Computed values

compound	symmetry	case	experiment	theory	remark	result
L12 MnPt₃	Pm3̄m	under 1.5 GPa pressure	-	r²SCAN	without LO-TO splitting	ω_max(Γ) 209 cm-1
tetragonal Cu₂Ga₃Al₃	P4̄m2	-	-	GGA-PBE	-	density of states N(E) averaged over approximately E_F ± 0.2 eV 0.350 states/eV per atom
monoclinic W₂Mo₂S₃Te₅	Pm	-0.75% uniaxial deformation along [100]	-	LDA	doubtful	electron effective mass m* 0.68 mₑ
tetragonal La₂VAlO₆	P4/mmm	-	-	MACE-MPA-0 (machine-learned potential)	-	modulus of rigidity (Hill average) 85.82 GPa; polycrystalline Young's modulus (Hill) 222.7 GPa; elastic stiffness coefficient c11 301.5 GPa; elastic stiffness coefficient c12 130.2 GPa; elastic stiffness coefficient c13 129.8 GPa; elastic stiffness coefficient c33 270.4 GPa
PdNi3Ge4	Pm	-1.6% biaxial strain in the (010) plane	-	LDA	-	volume 13.4 Å³/atom
orthorhombic AuSn₂Sb₂	Aea2	under biaxial strain of -2% in the (001) plane	-	SevenNet-0 (machine-learned potential)	-	volume 26.6 Å³/atom
VNbSe₄	-	nanosheet	-	GGA-PBE	doubtful	ionization potential 5.63 eV
rhombohedral Au₆HgSn	R3̄m	-	-	SevenNet-l3i5 (machine-learned potential)	-	lowest optical-branch frequency at the BZ center (negative for an imaginary mode) 12.89 cm-1
orthorhombic TiW₂	Fmmm	-	-	GGA-PBE	-	compression modulus 226 GPa
KBBF (KBe₂BO₃F₂)	-	under biaxial strain of -0.75% in the (0001) plane	unstrained KBe2BO3F2 (R32): optical gap 8.43 eV (UV absorption edge)	PBE0@PBE	-	calculated energy band gap 8.52 eV
monoclinic GeSi₂N₄	Pm	+1.5% uniaxial deformation along [100]	-	GGA-PBE	-	a 7.903 Å; cell length b 2.979 Å; lattice constant c 7.807 Å; theoretical density 3.864 g/cm³; ⟨d_NN⟩ 1.760 Å; minimum first-shell distance around N 1.734 Å
cubic TaNbW₂	F4̄3m	under 12 GPa pressure	-	PET-OMAD-S (machine-learned potential)	-	volume 15.7 Å³/atom
monoclinic CuCrWS₄	P2/m	-	-	GGA-PBE	-	theoretical density 5.252 g/cm³; ⟨d_NN⟩ 2.289 Å; a 5.710 Å; cell length b 3.330 Å; lattice constant c 7.215 Å; β angle of the conventional unit cell 99.80 °
rhombohedral InBN₂	R3m	-	-	LDA	-	lowest optical-branch frequency at the BZ center (negative for an imaginary mode) 168.6 cm-1
K2WO4	C2/m	at 12 GPa	-	r²SCAN	doubtful	electron effective mass m* 2.65 mₑ
trigonal ZrSi₃O₈	P3	-	-	GGA-PBEsol	-	theoretical density 2.257 g/cm³; ⟨d_NN⟩ 1.647 Å; a 5.306 Å; lattice constant c 9.157 Å; mean bond length between the Zr site and its 4 nearest neighbours 1.946 Å